formula & space group & case & functional & remark & result & expt. \\
\hline
tetragonal Bi$_2$Pd & I4/mmm, tetragonal & under -1.2% of biaxial strain in the (001) plane & rev-vdW-DF2 & - & average DOS within approximately ±0.4 eV of the Fermi level 0.423 states/eV per atom & - \\
orthorhombic IrPtAg$_2$ & Pmm2, orthorhombic & - & GGA-PBEsol & - & magnetic moment per atom 0.0 μB/atom & - \\
tetragonal ZrTiCo$_2$Sb$_2$ & P-4m2, tetragonal & - & r²SCAN & - & orientationally averaged effective hole mass (harmonic average) 1.123 m_e; mixing energy relative to TiCoSb and ZrCoSb in the F-43m structure 18.99 meV/atom & - \\
monoclinic HfTiZrSe$_4$Te$_2$ & Cm, monoclinic & - & r²SCAN & - & average DOS within approximately ±0.4 eV of the Fermi level 0.203 states/eV per atom & - \\
trigonal Zr$_2$TaSi$_9$C$_{12}$ & P31m, trigonal & - & WC & doubtful: it includes the strain energy of another functional's geometry & enthalpy of formation -0.1 eV per atom & - \\
rhombohedral Ga$_4$AlP$_5$ & R3m, rhombohedral & (11-20)-oriented surface, 3.8 Å film & MACE-MPA-0 (machine-learned potential) & - & surface energy σ 0.7 J/m^2 & - \\
rhombohedral LiSr$_3$AsO$_6$ & R-3c, rhombohedral & - & GGA-PBEsol & - & average electron effective mass 0.45 m_e & - \\
cubic BaZrO3 & Pm-3m & Ta substituting for Zr, 12.5% Ta & GGA-PBE & - & calculated width of the largest electronic gap close to E$_F$ 3.004 eV; calculated HOMO-LUMO gap 0.000 eV & undoped BaZrO3 (Pm-3m): band gap = 4.97 eV (powder, 295 K, diffuse reflectance) \\
FeCo3Pd2 & P3m1 & - & PET-OMat-S (machine-learned potential) & - & C$_{44}$ 42.68 GPa; Poisson's ratio ν$_H$ in the Hill approximation 0.331 & - \\
Al3 As5 Ga1 In1(11$\bar{2}$0) surface & R3m, No. 160 & 8.2 Å thick & MACE-MPA-0 (machine-learned potential) & - & surface energy σ 0.5 J/m^2 & - \\
tetragonal FeCoNi & I4mm, tetragonal & (110)-oriented surface, 8.7 Å film & GGA-PBEsol & - & average nearest-neighbour interatomic distance 2.408 Å; z$_{max}$ − z$_{min}$ of the slab's atomic positions 6.979 Å; shortest interatomic distance 2.362 Å & - \\
orthorhombic BaSnGe$_2$ & Cmcm, orthorhombic & - & PET-OMAD-S (machine-learned potential) & - & cell volume per atom 27 A^3/atom & - \\
trigonal Cd$_3$HgSe$_4$ & P3m1, trigonal & substitutional Al impurity at the Cd site (site 1 of 3), 1 in 12 & GGA-PBEsol & - & ΔE$_{sub}$ 0.0 eV & - \\
monoclinic GeHf$_5$N$_8$ & Pm, monoclinic & - & r²SCAN & doubtful: it includes the strain energy of another functional's geometry & enthalpy of formation -1.4 eV per atom & - \\
ZrAl$_3$ & - & (100) thin film, about 8 Å thick & GGA-PBE & - & a-axis length 3.959 Å; cell length b 9.018 Å; average nearest-neighbour interatomic distance 2.783 Å; vertical height h between the lowest and highest atoms 6.037 Å & - \\
CoRu & - & (001) thin film, about 12 Å thick & r²SCAN & - & magnetic moment per atom 0.8 μB/atom & - \\